AlNaSe2 (No. 15) by r2SCAN+rVV10 => cell volume per atom 24.4 Å^3/atom; vs observed: volume 24.88 Å³/atom (diffraction)